orthorhombic Ba4NiSbO8 in No. 65 | a test of r2SCAN+U's magnetic order (no splitting calculated) | mean altermagnetic splitting in HSE06: 0.000 eV
tetragonal BaIr4B4 in No. 86 | r²SCAN | volume: 13.4 Å³/atom
orthorhombic Cs2ZrSe3 in No. 63 | GGA-PBE | formation energy: -1.41 eV/atom
BaZnO2 in P3121 | GGA-PBE | density: 5.64 g/cm³ | energy above competing phases: -16 meV/atom | cohesive energy: 4.34 eV/atom
alpha-SrMnO3 in No. 194 | GGA-PBE | calculated least direct gap: 1.91 eV; vs experiment: SrMnO3 (4H hexagonal perovskite, P63/mmc): band gap = 2.5 eV (film, UV-Vis transmission)
tetragonal CaPt2Si2 in No. 129 | r²SCAN | net magnetic moment: 0.00 μB/atom
cubic CeTl3 in No. 221 | r²SCAN | net magnetic moment: 0.28 μB/atom
Sr2HfGeO6 in C2/m | r2SCAN+rVV10 | volume: 12.2 Å³/atom
monoclinic FePdF6 in No. 12 | r2SCAN+U | formation energy: -2.01 eV/atom
orthorhombic LiZnAuS2 in No. 49 | r2SCAN+rVV10 | formation energy: -0.74 eV/atom
tetragonal Th(CN2)2 in No. 124 | HSE | calculated least direct gap: 2.70 eV
monoclinic KCuMnF6 in No. 10 | r²SCAN (remark: the magnetic order is undecided) | largest atomic moment: 3.26 μB | magnetisation: 0.37 T | lead of parallel spins over the best other order: -77 meV per magnetic atom
tetragonal PbCu2S2 in No. 139 | r²SCAN | net magnetic moment: 0.00 μB/atom
orthorhombic Cs2AuO in No. 58 | HSE | calculated band gap: 2.61 eV
hexagonal YGa2 in No. 191 | GGA-PBE | volume: 21.1 Å³/atom; vs experiment: volume = 21.05 Å³/atom (diffraction)
monoclinic Li2FeGaO4 in No. 10 | r2SCAN+U | density: 4.70 g/cm³ | energy above competing phases: 39 meV/atom